Computed values

- K4TaSe4F in P-43m, gap: G0W0, wavelength: 589, thickness: 500: r²SCAN calculated Kane energy of the transition across the least direct gap 1.27 eV
- Ga2GeO5 in P-1: r²SCAN density-of-states mass of the electrons 0.30 mₑ, electron mass in the lightest direction 0.29 mₑ, electron mass in the heaviest direction 0.31 mₑ, electrons' distance to the next band at their edge 2.73 eV, density-of-states mass of the holes 5.20 mₑ, hole mass in the lightest direction 1.64 mₑ
- Cu2Pt4IrRh2 in I4mm: r2SCAN+rVV10 share of sunlight that a flat surface absorbs 21 %, plasmonic quality −ε1/ε2 at 633 nm 1.01, reflectance at 633 nm 77 %, transmittance of daylight through a film 10 nm thick 16 %, contrast of the reflectance between polarisations at 633 nm 5 points, mean ε2 of the transitions between bands from 800 to 2500 nm 80.6
- AgLaSeCl2 in Cmcm: r2SCAN+D4 energy of formation -1.87 eV/atom
- Ca2P2Se6 in P2_1/c: an independent-particle absorption spectrum (r2SCAN+rVV10, shifted to HSE06's gap) electronic permittivity by independent particles 6.50, long-wave birefringence by independent particles 0.083, long-wave refractive index by independent particles 2.55, Abbe number 11.5, spread of the onset of absorption between polarisations 0.13 eV, calculated height of the onset of absorption above the band gap 0.16 eV
- Se5S in P2/c: rev-vdW-DF2 volume 24.7 Å³/atom
- TiHgO3 in C2/m: r²SCAN density 7.11 g/cm³, energy above competing phases 19 meV/atom, cohesive energy 4.87 eV/atom
- Ni3P in R3: GGA-PBEsol lowest plasma frequency of any direction 1.64 eV, highest plasma frequency of any direction 1.66 eV, root-mean-square Fermi velocity 1.63 10⁵ m/s, resistivity times mean free path 31.7 10⁻¹⁶ Ω m², resistivity times mean free path, along the best axis 31.6 10⁻¹⁶ Ω m², resistivity times mean free path, along the worst axis 32.0 10⁻¹⁶ Ω m²
- Ti3O5F2 in I-4m2: HSE calculated band gap 3.30 eV
- InLaCaBr6 in P-6: r²SCAN net moment 0.00 μB/atom
- LiNbO3-type MgGeO3: r2SCAN+rVV10 density 5.13 g/cm³, energy above competing phases 67 meV/atom, cohesive energy 5.23 eV/atom; vs expt.: MgGeO3 (ilmenite, R-3): density = 4.97 g/cm³
- CuBe in Pm-3m: anisotropic Eliashberg theory in r2SCAN superconducting temperature by anisotropic Eliashberg theory in r2SCAN 0.0 K
- BPS4 in I222: r2SCAN+rVV10 volume 21.7 Å³/atom; vs expt.: volume = 22.15 Å³/atom (diffraction)
- TlLiTe in P4/nmm: r2SCAN+rVV10 net moment 0.00 μB/atom
- Co2BeO4 in Fd-3m: r2SCAN+U density 5.60 g/cm³, energy above competing phases 14 meV/atom
- PdSeS in P2_12_12_1, temperature: 300: Boltzmann equation in r2SCAN+rVV10 mean lattice thermal conductivity at 300 K by the Boltzmann equation in r2SCAN 12.80 W/(m K), lattice thermal conductivity in its worst direction at 300 K by the Boltzmann equation in r2SCAN 2.08 W/(m K), share of the lattice thermal conductivity that is tunnelling between modes at 300 K by the Boltzmann equation in r2SCAN 1 %
- Be4PtC in P4/mmm: r2SCAN+rVV10 net moment 0.00 μB/atom
- Be2Pt2IrNd in Cccm: r2SCAN+rVV10 (remark: 4f moments left out) net moment 0.00 μB/atom
- Be2IrNi in Fm-3m: r²SCAN volume 9.8 Å³/atom
- LiMgGe in F-43m: r²SCAN density 2.79 g/cm³, cohesive energy 2.60 eV/atom, states at Fermi level 0.546 per eV per atom
- ScGeSi in Cmcm: r2SCAN, for the best-conducting or the mean polarisation energy of the lowest plasmon for the best-conducting or the mean polarisation 16.83 eV
- SrAlHF6 in C2: r²SCAN energy of formation -3.47 eV/atom
- YLiC in P4/nmm: HSE net moment 0.00 μB/atom
- Re2NdSi2 in Imma: PBEsol, quasi-harmonic to first order mean linear thermal expansion from 300 to 1000 K by PBEsol 6.9 10⁻⁶/K, mean linear thermal expansion at 300 K by PBEsol 6.4 10⁻⁶/K, mean Grüneisen parameter at 300 K by PBEsol 1.34